C6H4CuN6O2 (P21/m): calculated and measured properties

Volume: calculated: r2SCAN+rVV10 11.46 Å³/atom | expt.: 11.82 Å³/atom (120 K, diffraction)